Simulation summary

BaMnCoAs2 (I-4m2) | LDA (remark: doubtful) | volume: 18.7 Å³ per atom
ordered W0.5Mo0.5 (Amm2), +0.75% [010] uniaxial strain | EAM (force field) | volume: 15.9 Å³ per atom
Co2Pd (I4/mmm) | LDA | volume: 11.6 Å³ per atom
NaAu7O4 (C2/m) | SevenNet-l3i5 (machine-learned potential) | volume: 18.0 Å³ per atom
Be2Mn (P63/mmc) | PET-OMat-S (machine-learned potential) | volume: 8.4 Å³ per atom
In4PN3 (P-43m) | r2SCAN | volume: 17.9 Å³ per atom
MgBeO2 (P3m1), +0.5% [1-100] uniaxial strain | PBEsol | volume: 9.4 Å³ per atom
MgSnO2 (P4mm) | vdW-DF | volume: 20.1 Å³ per atom
AlB2-type VB2 (P6/mmm) | SevenNet-l3i5 (machine-learned potential) | volume: 7.9 Å³ per atom [experiment: volume = 7.82 Å³/atom (diffraction)]
Ga6AlN7 (C2/m) | r2SCAN | volume: 9.2 Å³ per atom
Y4PN3 (Pm-3m) | PBE | volume: 16.9 Å³ per atom
In3P2Sb (F222) | vdW-DF-cx | volume: 29.1 Å³ per atom
Cu2Sb (P4/nmm), -0.75% biaxial strain in the (001) plane | LDA | volume: 15.2 Å³ per atom [experiment: unstrained Cu2Sb (P4/nmm): volume = 16.28 Å³/atom (diffraction)]
KSrCO3F (P-6m2) | PBE | volume: 16.7 Å³ per atom [experiment: volume = 16.07 Å³/atom (293 K, diffraction)]
NbTiSiGe (Pmmm), P = 5 GPa | PBEsol | volume: 15.1 Å³ per atom
ordered In1.5Ga0.5O3 (R3), -1.2% [0001] uniaxial strain | PBE | volume: 12.2 Å³ per atom